Computed values

GeSnPCl (space group No. 160)
functional: revTPSS
remark: doubtful: it includes the strain energy of another functional's geometry
E_form: -0.25 eV atom⁻¹

MnFe₂ (space group No. 69), +1.6% biaxial strain in the (010) plane, other dimensions held
functional: DFT (PBE)
remark: doubtful
strain energy: 8.446 meV atom⁻¹

La2SSe2 (space group P-6m2), -2.4% biaxial strain in the (10-10) plane
functional: DFT (PBE)
remark: without LO-TO splitting
maximum zone-center phonon frequency (no LO-TO splitting): 309 1/cm

wurtzite ZnS (space group No. 186), +2% biaxial strain in the (10-10) plane, other dimensions held
functional: PET-OMat-S (machine-learned potential)
strain energy: 8.024 meV atom⁻¹
mean in-plane normal stress in the tension-positive convention: 2.995 GPa

Nb₄VN₅ (space group No. 139), +3% biaxial strain in the (100) plane
functional: optB86b-vdW
total magnetic moment per atom: 0.14 Bohr magnetons per atom

4H-GeC, started as P63mc (form 1)
functional: TPSS
remark: doubtful: it includes the strain energy of another functional's geometry
E_form: 0.38 eV atom⁻¹

half-Heusler TiPtGe (space group No. 216)
functional: PET-OMAD-S (machine-learned potential)
lowest optical phonon frequency at Γ (imaginary shown as negative): 198.9 1/cm

In₄PAs₃ (space group No. 156)
functional: DFT (PBE)
remark: doubtful
Voigt–Reuss–Hill shear modulus: 22.69 GPa
polycrystalline Young's modulus (Hill): 59.22 GPa
elastic stiffness c11: 80.98 GPa
elastic stiffness c12: 42.77 GPa
elastic stiffness c13: 26.32 GPa
elastic stiffness c33: 102.6 GPa

Sr₂HfTiO₆ (space group No. 38), +1% biaxial strain in the (001) plane
functional: DFT (PBEsol)
atomic volume: 13.1 Å³/atom

Sn2HfZrO6 (space group P4/mmm), on the lattice of Pb2HfZrO6
functional: DFT (PBEsol)
remark: doubtful
CBM effective mass: 0.24 m₀

SbInS2 (space group P-6m2)
functional: DFT (PBEsol)
lowest optical phonon frequency at Γ (imaginary shown as negative): -38.87 1/cm

dhcp Al, +0.75% shear strain between [1-100] and [11-20]
functional: DFT (PBE)
lowest optical phonon frequency at Γ (imaginary shown as negative): 79.68 1/cm

hexagonal BN, +1% uniaxial strain along [11-20]
functional: DFT-LDA
atomic volume: 8.8 Å³/atom
measured: unstrained BN (P63/mmc): volume = 9.04 Å³/atom (diffraction)

InAlAsSb (space group R3m)
functional: DFT (PBE)
remark: without LO-TO splitting
maximum zone-center phonon frequency (no LO-TO splitting): 333 1/cm

IrCo₅ (space group No. 38)
functional: DFT (PBE)
lattice parameter along the a axis: 4.097 Å
cell length b: 2.577 Å
lattice constant c: 13.16 Å
mass per unit volume: 11.64 g/cm³
average nearest-neighbor distance ⟨d_NN⟩: 2.488 Å
shortest center-to-vertex distance in the Co coordination polyhedron: 2.451 Å

Li₃Au (space group No. 225)
functional: DFT-LDA
mass per unit volume: 6.370 g/cm³
average nearest-neighbor distance ⟨d_NN⟩: 2.642 Å
lattice parameter along the a axis: 6.101 Å
mean bond length between the Au site and its 8 nearest neighbours: 2.642 Å
measured: a = 6.302 Å (Fe3Al type (D0_3))

B3P2As (space group I-4m2), +0.5% uniaxial strain along [100]
functional: GFN1-xTB (tight binding)
CBM effective mass: 0.43 m₀

2H-GaS, -1.5% biaxial strain in the (0001) plane
functional: PBEsol+D3(BJ)
lowest optical phonon frequency at Γ (imaginary shown as negative): 28.10 1/cm

rock-salt HfC, -3% biaxial strain in the (001) plane, other dimensions held
functional: DFT (PBEsol)
electronic density of states near the Fermi level (within about 0.2 eV): 0.143 states/eV per atom
strain energy: 49.35 meV atom⁻¹
mean in-plane normal stress in the tension-positive convention: -23.35 GPa

MgPbSe₂ (space group No. 166)
functional: MACE-MPA-0 (machine-learned potential)
lowest optical phonon frequency at Γ (imaginary shown as negative): 56.44 1/cm

La₈Te (space group No. 189)
functional: DFT (PBEsol)
atomic volume: 33.8 Å³/atom

Ag₂CuBi (space group No. 156)
functional: MACE-MPA-0 (machine-learned potential)
elastic stiffness c44: 7.53 GPa
ν_VRH: 0.442
v_L (polycrystal): 2.697 km s⁻¹
v_t (polycrystal): 0.872 km s⁻¹
elastic-constant Debye temperature T_D: 107.4 K

Nb₂Se₅ (space group No. 139)
functional: DFT (PBE)
electronic density of states near the Fermi level (within about 0.2 eV): 0.543 states/eV per atom

defect chalcopyrite HgGa₂Se₄ (space group No. 82), -0.75% uniaxial strain along [001]
functional: DFT (PBEsol)
CBM effective mass: 0.10 m₀